DFT results

TiNb2 (space group Fd-3m), on the lattice of TiW2; BLYP; electronic DOS in a window of about ±0.2 eV centered on the Fermi energy: 2.022 states/eV per atom
intermetallic SrAu2AgAl2 (space group P-3m1); HSE06; electronic DOS in a window of about ±0.2 eV centered on the Fermi energy: 0.270 states/eV per atom
Ti3S3Se2Te (space group R3); MN15-L; electronic DOS in a window of about ±0.2 eV centered on the Fermi energy: 0.203 states/eV per atom
ZnSbS (space group Pmn21), at the lattice parameters of CoSbS; r2SCAN; electronic DOS in a window of about ±0.2 eV centered on the Fermi energy: 0.320 states/eV per atom; orientationally averaged unscreened plasma frequency: 5.127 eV; direction-averaged ρλ: 14.65 10⁻¹⁶ Ω m²
Hf2Ta2C3N (space group Pmmm); LDA (VWN); electronic DOS in a window of about ±0.2 eV centered on the Fermi energy: 0.231 states/eV per atom
intermetallic Au3Cu (space group I4/mmm); TM; electronic DOS in a window of about ±0.2 eV centered on the Fermi energy: 0.277 states/eV per atom; mean Fermi velocity ⟨v_F⟩: 11.32 10⁵ m/s
Ga2NAs (space group R3m); LDA; electronic DOS in a window of about ±0.2 eV centered on the Fermi energy: 0.133 states/eV per atom
intermetallic IrCu2Al (space group P2/m); LDA; electronic DOS in a window of about ±0.2 eV centered on the Fermi energy: 0.359 states/eV per atom; mean Fermi velocity ⟨v_F⟩: 6.150 10⁵ m/s
FeC2N2S2 (space group C2/m), uniaxial ε_[100] = +1.5%, ε_⊥ = 0; BEEF-vdW (remark: not the ground state); electronic DOS in a window of about ±0.2 eV centered on the Fermi energy: 0.417 states/eV per atom; electron spin polarization in an energy window around E_F: -100 %; maximum site-projected spin moment: 3.457 μB; total energy per atom referenced to zero strain: 0.937 meV atom⁻¹; uniaxial stress σ (positive in tension): 1.667 GPa; vs measured: unstrained FeC2N2S2 (C2/m): ordered moment 4.95 μB (for Fe, 10 K, neutron powder diffraction)
TaRuRhCu (space group Pmmm); r2SCAN+rVV10; electronic DOS in a window of about ±0.2 eV centered on the Fermi energy: 0.876 states/eV per atom; mean Fermi velocity ⟨v_F⟩: 2.840 10⁵ m/s
intermetallic Sc3CoIn2 (space group P4/mmm); BLYP; electronic DOS in a window of about ±0.2 eV centered on the Fermi energy: 0.723 states/eV per atom
NbRuN2 (niobium ruthenium nitride) (space group Pmc21); MS1; electronic DOS in a window of about ±0.2 eV centered on the Fermi energy: 0.391 states/eV per atom
intermetallic MgIr2In (space group Fm-3m); vdW-DF; electronic DOS in a window of about ±0.2 eV centered on the Fermi energy: 0.311 states/eV per atom; mean Fermi velocity ⟨v_F⟩: 8.502 10⁵ m/s
intermetallic Ta2Al3Sn (space group Fmmm); r2SCAN; electronic DOS in a window of about ±0.2 eV centered on the Fermi energy: 0.287 states/eV per atom
Ca2PtPd (space group Fm-3m); HSE06; electronic DOS in a window of about ±0.2 eV centered on the Fermi energy: 0.232 states/eV per atom
MgTiCuZn (space group F-43m), +3% biaxial strain in the (110) plane, other dimensions held; OFR2; electronic DOS in a window of about ±0.2 eV centered on the Fermi energy: 0.546 states/eV per atom; mean Fermi velocity ⟨v_F⟩: 4.063 10⁵ m/s
intermetallic MnOsAl (space group P4/nmm); optB88-vdW; electronic DOS in a window of about ±0.2 eV centered on the Fermi energy: 0.890 states/eV per atom
intermetallic MoRu7 (space group Fmm2); PBEsol; electronic DOS in a window of about ±0.2 eV centered on the Fermi energy: 0.761 states/eV per atom; G_H: 207.1 GPa; Hill-averaged Young's modulus: 516.0 GPa; Poisson's ratio (Hill): 0.246; polycrystalline longitudinal sound velocity: 7.062 km s⁻¹; speed of sound (shear waves, polycrystal): 4.101 km s⁻¹
intermetallic RuPtAgAl3 (space group Amm2), at the lattice parameters of RuPtCuAl3; HISS+SOC; electronic DOS in a window of about ±0.2 eV centered on the Fermi energy: 0.319 states/eV per atom
Ba2MnZn2As2O2 (space group I4/mmm), +0.5% biaxial strain in the (001) plane; AM05; electronic DOS in a window of about ±0.2 eV centered on the Fermi energy: 0.249 states/eV per atom; electron spin polarization in an energy window around E_F: -64.37 %; maximum site-projected spin moment: 4.207 μB
intermetallic BaScMg2In2 (space group P-3m1); r2SCAN-L; electronic DOS in a window of about ±0.2 eV centered on the Fermi energy: 0.614 states/eV per atom
intermetallic Mo2RuNi (space group Pmmm); r2SCAN; electronic DOS in a window of about ±0.2 eV centered on the Fermi energy: 0.881 states/eV per atom; mean Fermi velocity ⟨v_F⟩: 3.695 10⁵ m/s; orientationally averaged unscreened plasma frequency: 6.100 eV; direction-averaged ρλ: 7.537 10⁻¹⁶ Ω m²
FePb2 (space group I4/mcm); r2SCAN; electronic DOS in a window of about ±0.2 eV centered on the Fermi energy: 0.554 states/eV per atom; electron spin polarization in an energy window around E_F: -35.98 %; G_H: 26.09 GPa; Hill-averaged Young's modulus: 68.27 GPa; elastic tensor component C11: 96.46 GPa; elastic tensor component C12: 36.77 GPa
intermetallic Ru2MnGa (space group Fm-3m), at the lattice parameters of Co2MnGa; PBEsol; electronic DOS in a window of about ±0.2 eV centered on the Fermi energy: 0.234 states/eV per atom; mean Fermi velocity ⟨v_F⟩: 4.112 10⁵ m/s; electron spin polarization in an energy window around E_F: 54.82 %; maximum site-projected spin moment: 2.200 μB